DFT results

DFT-r2SCAN predicts that BaSrNiCu2 (space group Cmcm) has a formation energy per atom of 0.04 eV per atom. DFT-r2SCAN gives Va_Sn× in MgSnI4 (space group P2_1/m) (Sn-rich) an E_form of 1.96 eV. DFT-r2SCAN predicts that SrMnSiO5 (space group C2/c) has a net magnetization of 0.00 μB per atom. DFT-PBEsol predicts that the (11-22) surface of BaScGa (space group P-62m) has an E_surf of 0.66 J m-2. DFT-r2SCAN gives Co2Rh (space group I4/mmm) a bulk modulus B of 217 GPa. r2SCAN+rVV10 predicts that Rh2PtBi2Sb (space group P6_3/mmc) has a formation energy per atom of -0.30 eV per atom. DFT-HSE06 predicts that ordered In0.75Al0.25As (space group R3m) has a volume of 27.0 Å³ per atom. DFT-r2SCAN predicts that Sc4Pb2CN2 (space group P-3m1) has a formation energy per atom of -1.14 eV per atom. DFT-r2SCAN gives LiCu3HfTe4 (space group P-43m) a volume of 26.0 Å³ per atom. DFT-r2SCAN gives PdCu3 (space group P6_3/mmc) a volume of 12.4 Å³ per atom. Experimentally, PdCu3 (P4/mmm) has a volume of 12.50 Å³/atom (diffraction). DFT-r2SCAN predicts that a (110)-oriented surface of Ag3AlO4 (space group P-43n) has an E_surf of 0.80 J m-2. DFT-HSE06 predicts that LiHg10MoSe4S8 (space group P1) has a calculated band-gap energy of 0.00 eV. DFT-r2SCAN predicts that Sr2Nb2O7 (space group Cmc2_1) has a rigidity modulus of 61 GPa and a Young modulus of 155 GPa. r2SCAN+U gives GaMoO3 (space group C2/m) a volume of 12.0 Å³ per atom. G0W0 with spin-orbit coupling predicts that Ba3SnSe3S (space group R3m) has a calculated band-gap energy of 2.14 eV. r2SCANh gives BeSe (space group P6_3/mmc) a calculated band-gap energy of 1.23 eV. As measured, BeSe (F-43m) has a band gap of 4.0 eV.